Calculated properties

In5CuSe8 (space group P-42m), (001) in-plane biaxial strain of +2%, no out-of-plane cell relaxation by DFT (PBEsol) → avg. NN distance rNN 2.537 Å, smallest first-neighbour distance of copper 2.422 Å, longest Cu bond length in the first coordination shell 2.422 Å
GeSiCSn (space group Pmm2) by DFT (r2SCAN) (remark: doubtful: it includes the strain energy of another functional's geometry) → formation energy per atom 0.4 eV atom⁻¹
La2FeAlO6 (space group Fm-3m) by MACE-MPA-0 (machine-learned potential) → frequency of the lowest Γ-point optical mode (negative values denote imaginary frequencies) -189.5 1/cm
Sn (space group I4/mmm) by SevenNet-0 (machine-learned potential) (remark: without LO-TO splitting) → highest phonon wavenumber at q = 0 (without LO–TO splitting) 176 1/cm [measured: Sn (beta-Sn, body-centred tetragonal, I41/amd): highest zone-centre phonon = 125.1 cm⁻¹ (300 K, Raman scattering)]
Ni5Pt (space group P2/m), +2.25% strain applied along the [010] axis by DFT (PBE) → magnetic moment 0.6 μB per atom
51R-SiC (space group R3m) by DFT (r2SCAN) (remark: doubtful: it includes the strain energy of another functional's geometry) → formation energy per atom -0.4 eV atom⁻¹ [measured: SiC (phase not stated): formation enthalpy = -15 kcal/mol (298 K)]
GeS (space group R3m) by DFT (PBE) → D_calc 4.142 g/cc, avg. NN distance rNN 2.554 Å, a-axis lattice constant 3.809 Å, avg. NN distance at the S site (3 neighbors) 2.554 Å [measured: GeS (amorphous): density = 3.31 g/cm³ (red-brown form, specific gravity)]
MnCdTe2 (space group Cm) by DFT (PBE) → volume per atom 34 Å^3/atom
MgZnSe2 (space group P3m1) by hybrid DFT (HSE06) → calculated electronic band gap 2.6 eV
AlAgCo (space group P3m1) by EAM (force field) (remark: without LO-TO splitting) → highest phonon wavenumber at q = 0 (without LO–TO splitting) 277 1/cm
EuPbS2 (space group R-3m), -3% biaxial strain in the (0001) plane by DFT (PBE) → magnetic moment 1.8 μB per atom
SbNbO4 (space group P-1) by HSE06@PBE → calculated electronic band gap 3.7 eV [measured: SbNbO4 (Pna21): band gap = 3.1 eV (powder)]